## W2MoReSe4S4, sheet
DFT-PBEsol results
largest on-site spin moment: 0.327 Bohr magnetons

## Mg₃MnTe₄ [P4̄m2]
DFT-PBEsol results
largest on-site spin moment: 4.493 Bohr magnetons

## InAl₄Sb₅ [Cm], neutral Al vacancy (V_{Al}) (site 2 of 4), 30-atom host supercell
DFT-PBE results
largest on-site spin moment: 0.093 Bohr magnetons

## CrSiTe₃ [R3̄]
rev-vdW-DF2 results
largest on-site spin moment: 3.023 Bohr magnetons
observed: ordered moment 2.8 μB (rhombohedral van der Waals layered, single crystal, for Cr, 2 K, isothermal magnetization)

## MgTaNbO6 [P-421m], W substituting for Nb, 1 in 4
DFT (r2SCAN) results
remark: doubtful: differences from other cells or methods may come from unequal k-meshes, smearings or other settings
largest on-site spin moment: 0.233 Bohr magnetons

## FeCoNi [C2/m], (100) face, 11.9 Å slab
DFT (LDA) results
largest on-site spin moment: 1.693 Bohr magnetons

## ZnMnS2 [P3m1]
DFT-PBE results
largest on-site spin moment: 4.165 Bohr magnetons

## CrSBr [Pmmn], sheet, number of layers: 2
LDA+U results
largest on-site spin moment: 2.985 Bohr magnetons

## Mn₃Sn [P6₃/mmc]
DFT (LDA) results
largest on-site spin moment: 1.823 Bohr magnetons
observed: ordered moment 3 μB (for Mn, by neutron diffraction)

## BaCrO₂ [P4/mmm]
PBEsol+U results
largest on-site spin moment: 3.430 Bohr magnetons

## ZnCdCr₄S₈ [F4̄3m]
DFT-PBE results
largest on-site spin moment: 2.909 Bohr magnetons
excess enthalpy over a mechanical mixture of Fd3̄m ZnCr₂S₄ and Fd3̄m CdCr₂S₄: 7.096 meV/atom

## NiP₂O₆ [P3̄1m]
DFT-PBEsol results
remark: not the ground state
largest on-site spin moment: 1.633 Bohr magnetons

## K2NiO2 [I4/mmm], under -1% of biaxial strain in the (001) plane
PBEsol+U results
largest on-site spin moment: 1.413 Bohr magnetons

## LiMnAsO₄ [I4̄], (100) face, 10.0 Å slab
DFT-PBE results
largest on-site spin moment: 4.420 Bohr magnetons

## CrBr₃ [R3̄]
DFT (LDA) results
largest on-site spin moment: 2.774 Bohr magnetons
observed: ordered moment 2.83 μB (rhombohedral BiI3 type, for Cr, polarized neutron diffraction)

## Zr₃VO₈ [Immm], (001) face, 6.8 Å slab
DFT-PBE results
largest on-site spin moment: 0.692 Bohr magnetons

## RbFeMo₂O₈ [P3̄m1], (101̄0) face, 4.9 Å slab
PBEsol+U results
largest on-site spin moment: 3.089 Bohr magnetons

## MgZnO₂ [P3m1], N replacing O (N_{O}) (next to 3 Mg and 1 Zn), doped with 8.33% nitrogen and biaxially strained by +0.8% in the (0001) plane
DFT-PBE results
remark: doubtful
largest on-site spin moment: 0.455 Bohr magnetons

## MnBi2Te4 [R-3m], sheet, 2 layers
vdW-DF-cx results
largest on-site spin moment: 4.333 Bohr magnetons

## InTiF4 [P-43m]
DFT-PBEsol results
largest on-site spin moment: 0.638 Bohr magnetons

## WMoSe₃Te [P3m1], neutral W vacancy (V_{W}), 24-atom host supercell
DFT-PBE results
largest on-site spin moment: 0.000 Bohr magnetons

## CrTaO4 [I41md]
hybrid DFT (HSE06) results
largest on-site spin moment: 2.462 Bohr magnetons

## MnCoP [P6̄2m]
DFT-PBEsol results
largest on-site spin moment: 2.606 Bohr magnetons

## K2MgCrF6 [I4/mmm]
DFT (r2SCAN) results
largest on-site spin moment: 3.703 Bohr magnetons